Calculated properties

Task: estimate the PET-OMat-S (machine-learned potential) result for GeS4Zn2 in I-42m (remark: without LO-TO splitting).
Answer: highest optical phonon frequency at Γ 373 1/cm

Task: estimate the HSE12 result for Na2O3Zr in Cmmm.
Answer: calculated lowest direct band-gap energy E_dir 5.758 eV

Q: What does DFT (PBEsol) give for Al7P3As2Sb2 in R3m?
A: The E_form is -0.35 eV atom⁻¹.

Q: What does r2SCAN meta-GGA give for Al2Ca3GaO14Si2Ta in C2 (remark: doubtful)?
A: The harmonic average of the effective mass of holes over crystal directions is 3.312 m0.

Task: estimate the DFT (PBEsol) result for AlO in I4/mmm (remark: without LO-TO splitting).
Answer: highest optical phonon frequency at Γ 657 1/cm

Measurements on Li3Sb (Fm-3m) find a volume of 17.64 Å³/atom (diffraction).
Q: What does WC give for Li3Sb in Fm-3m?
A: The cell volume per atom is 17.4 Å3/atom.

Task: estimate the HISS result for In2Au3Sb5 in R3m.
Answer: calculated band gap 0.00 eV

Q: What does WC give for AgKSSeZn in P-1?
A: The average electron effective mass is 0.29 m0.